First-principles data

compound	symmetry	system	experiment	method	remark	result
InTe (indium monotelluride)	-	two-dimensional crystal	-	PBEsol	-	hole mass (harmonic mean over directions) 3.665 m_e
CsRbBi2F8	P2/m	+1% biaxial strain in the (010) plane	-	PBEsol	doubtful	hole mass (harmonic mean over directions) 2.130 m_e
RbMgBO3	P63/mmc	-	-	PBEsol	-	static dielectric constant 9.3
HfGeO4 (hafnium germanate)	P4/nbm	-	HfGeO4 (I41/a): volume 10.34 Å³/atom (diffraction)	MACE-MPA-0 (machine-learned potential)	-	volume 10.4 Å³/atom